Simulation summary

## F2 Fe1 [C2/m], transition: Curie
r2SCAN+U fit to orders, mean field results
mean-field T_C from exchange constants fitted to the energies of magnetic configurations: 69 K

## chalcopyrite ZnSnP₂ [I4̄2d], gap: HSE06, wavelength: 589, thickness: 500
an independent-particle absorption spectrum (r2SCAN+rVV10, shifted to HSE06's gap) results
theoretical optical absorption edge minus bandgap: 0.04 eV
real refractive index (589 nm): 3.66
optical birefringence at 589 nm: 0.030

## Cu3 K1 O4 [P4/mmm], temperature: 300
PET-OMat, anharmonic (SCPH), on a structure that the potential relaxed and DFT didn't results
lowest static phonon frequency in the supercell at 300 K (SCPH, machine-learned potential): 23 cm^-1
SCPH static frequency of the lowest cell-doubling phonon at 300 K with an MLIP: 23 cm^-1
degree of anharmonicity at 300 K with zero-point vibrations included (SCPH, ML potential): 0.28
vibrational free energy at 300 K from SCPH with a machine-learned potential: 11.1 meV/atom
minimum T with no imaginary phonon modes (SCPH + MLIP): 0.0 K
lattice anharmonicity σ at 300 K (SCPH with a machine-learned force field, zero-point effects omitted): 0.27

## Ag4 Si2 Sr1 [Cmmm]
r²SCAN results
ρ: 7.03 g cm⁻³
energy relative to the most stable decomposition products: 34 meV/atom
atomisation energy per atom: 3.42 eV/atom
total density of states (TDOS) at E_F: 0.35 per eV per atom

## Ba1 Ca1 Sn1 [P6₃/mmc]
r²SCAN results
theoretical band gap: 0.00 eV

## Al1 O4 Ta1 [I4₁md]
HSE results
enthalpy of formation: -3.00 eV/atom

## beta-CuI [P3̄m1]
r2SCAN+rVV10 results
ρ: 6.04 g cm⁻³
energy relative to the most stable decomposition products: 14 meV/atom
atomisation energy per atom: 2.97 eV/atom
expt.: CuI (F-43m): density = 5.6 g/cm³, cohesive energy = 123 kcal/mol (four-coordinate structure)

## Bi6 Mn6 Pd1 [P6̄2m]
r²SCAN results
largest local moment: 4.15 μ_B
saturation magnetization: 0.91 T
unsigned degree of spin polarisation at E_F: 7 %
lowest energy among non-FM spin configurations, referenced to FM: 70 meV per magnetic atom

## Fe2 O4 V1 [Cmmm]
r2SCAN+U results
V/N: 11.4 A^3/atom

## Li3PSe4 [I-42m]
r²SCAN results
enthalpy of formation: -0.89 eV/atom

## F1 Gd2 H2 N1 [P3̄m1]
r²SCAN results
largest local moment: 6.81 μ_B
saturation magnetization: 0.00 T
lowest energy among non-FM spin configurations, referenced to FM: -2 meV per magnetic atom

## As3 Cd4 Cs1 [P4/mmm]
r²SCAN results
ρ: 5.96 g cm⁻³
energy relative to the most stable decomposition products: -14 meV/atom
atomisation energy per atom: 2.06 eV/atom

## monoclinic NiP₂
r²SCAN results
V/N: 14.7 A^3/atom
expt.: volume = 14.59 Å³/atom (diffraction)

## B1 C1 Nb2 [Cmcm]
r²SCAN results
enthalpy of formation: -0.73 eV/atom

## In1 Rb2 Te4 Tl1 [I4̄2m]
r2SCAN+rVV10 results
theoretical band gap: 0.76 eV

## Ga1 Ni4 P2 Zn1 [Pm], no spin
r²SCAN results
enthalpy of formation: -0.41 eV/atom

## Cr1 O6 Pt2 [P4₂/mnm]
r2SCAN+U results
G: 92 GPa
Young's modulus E: 247 GPa

## O4 Ta1 Tc1 [P1̄], no spin
r²SCAN results
ρ: 8.58 g cm⁻³
atomisation energy per atom: 6.56 eV/atom
total density of states (TDOS) at E_F: 0.445 per eV per atom

## Mg1 Ni2 Sb2 Zn1 [I4̄2d]
r²SCAN results
V/N: 17.6 A^3/atom

## V3GeC [Cmcm]
r²SCAN results
V/N: 11.9 A^3/atom

## B4 Fe6 Lu1 Sc1 [P6/mmm]
r²SCAN results
V/N: 10.9 A^3/atom

## B2 Be1 Si2 [P4̄m2]
HSE results
theoretical band gap: 0.00 eV

## Cr1 Mn1 Mo1 O6 [P4₂nm]
r²SCAN results
V/N: 10.1 A^3/atom

## ZrMn6Sn4As2 [P6/mmm]
r²SCAN results
ρ: 7.26 g cm⁻³
atomisation energy per atom: 3.59 eV/atom
total density of states (TDOS) at E_F: 0.49 per eV per atom